Calculated properties

Calculations on alpha-MgH2 (P42/mnm, #136) with LDA yield a calculated energy gap of 3.34 eV.

Calculations on TaTi (R-3m, #166) with GGA-PBEsol yield a calculated energy gap of 0.00 eV.

With RPBE+D3, we obtain for Ga4TeSe2S (P3m1, #156) ((0001)-plane biaxial strain: -3.6%, cell clamped out of plane) a calculated energy gap of 0.56 eV.

With HSE06@PBE, we obtain for CdGeO3 (R-3c, #167) ((0001)-plane biaxial strain: +2%, cell clamped out of plane) a calculated energy gap of 2.23 eV.

Calculations on a 2D sheet of SnSSe with HSE03 yield a calculated energy gap of 1.52 eV.

With GGA-PBEsol, we obtain for Pb2HfTiO6 (R3m) a calculated energy gap of 2.34 eV.

With HSE, we obtain for Bi2FeAlO6 (C2/m) a calculated energy gap of 0.00 eV.

With r²SCAN, we obtain for SnSi2O6 (C222) a calculated energy gap of 3.98 eV.

Calculations on ordered Na0.75Li0.25Br (P-43m, #215) with PW91 yield a calculated energy gap of 4.41 eV.

With revTPSS, we obtain for Cd3CTe (Pmmm, #47) (under an applied pressure of 4 GPa) a calculated energy gap of 0.00 eV.

In experiments on Al3Zr (tetragonal, I4/mmm), the band gap is 0 eV (a metal, no gap). Calculations on L12 Al3Zr (Pm-3m, #221) with GGA-PBE yield a calculated energy gap of 0.00 eV.

In experiments on unstrained Ba3N (P63/mcm), the band gap is 0 eV (metallic, no gap). Calculations on Ba3N (P63/mcm) (-1% uniaxial strain along [0001]) with PBE+D3 yield a calculated energy gap of 0.00 eV.

With GGA-PBEsol, we obtain for AlIn6As4Sb3 (R3m, #160) (ε_biax = -1% in the (0001) plane) a calculated energy gap of 0.00 eV.

With HSEsol, we obtain for WMo3Se4Te4 (Pm) (+2.25% biaxial strain in the (001) plane) a calculated energy gap of 0.91 eV.

Calculations on CoNb4S8 (P63/mmc, #194) with HSEsol yield a calculated energy gap of 0.00 eV.

With HSE, we obtain for NbTiO4 (I-4m2, #119) ([110] axis strained uniaxially by +1.6%) a calculated energy gap of 0.00 eV.

With HSE, we obtain for Si2GeSn (P-4m2) (+1.5% biaxial strain in the (001) plane) a calculated energy gap of 0.55 eV.

Experiment gives unstrained FeAgO2 (3-layer polytype, R-3m) an optical gap of 1.82 eV (powder, diffuse reflectance). With HSE03, we obtain for FeAgO2 (Cmcm, #63) (ε = +3% along [100], all other strain components zero) a calculated energy gap of 2.15 eV.

With GGA-PBE, we obtain for SnF2 (Fm-3m) a calculated energy gap of 3.31 eV.

Experimentally, SiO2 (P42/mnm) has an optical gap of 8.75 eV (single crystal, 290 K, optical absorption threshold). With B3LYP, we obtain for stishovite (SiO2) a calculated energy gap of 7.45 eV.

With HSE06@PBE, we obtain for ZrHfMg2O6 (P4/mmm, #123) a calculated energy gap of 2.14 eV.

With HSE03, we obtain for LaLuAl2O6 (P21/c) (on the lattice of YLuAl2O6) a calculated energy gap of 4.76 eV.

When ScN (Fm-3m) is measured, the band gap is 0.9 eV. Calculations on h-ScN (P63/mmc) with HSE yield a calculated energy gap of 1.52 eV.

Calculations on a 2D sheet of SnZrP2Cl2 with HSE yield a calculated energy gap of 1.08 eV.

With GGA-PBEsol, we obtain for Au2In2O3Se3 (C2, #5) (lattice parameters set to In2Au2O3S3 values) (remark: doubtful: the gap is so narrow that the bands may be crossed or inverted) a calculated energy gap of 0.06 eV.

Calculations on Ge2Si3 (Imm2) (-0.5% uniaxial strain along [001]) with GGA-PBEsol yield a calculated energy gap of 0.26 eV.

Calculations on a 2D sheet of ordered Mg0.5Cd0.5Cl2 (+2% in-plane uniaxial strain perpendicular to the shortest lattice vector) with r²SCAN yield a calculated energy gap of 4.98 eV.

With HSE, we obtain for AlB2As3 (P-3m1, #164) a calculated energy gap of 0.00 eV.

Calculations on Sn2GeSeTe2 (P-3m1) (-0.8% biaxial strain in the (0001) plane) with BLYP yield a calculated energy gap of 0.26 eV.

With LDA, we obtain for Hf2P (P-62m, #189) (ε_biax = +1.5% in the (0001) plane) a calculated energy gap of 0.00 eV.

Calculations on SnGe8Si (Cm) with GFN1-xTB (tight binding) (remark: doubtful: the gap is so narrow that the bands may be crossed or inverted) yield a calculated energy gap of 0.13 eV.

In the lab, MoSSe (P3m1) shows an optical gap of 1.68 eV (film, 1 layer, photoluminescence). With GW (G0W0@LDA), we obtain for MoSSe (P-6m2, #187) (ε_biax = +0.8% in the (0001) plane) (remark: doubtful) a calculated energy gap of 0.72 eV.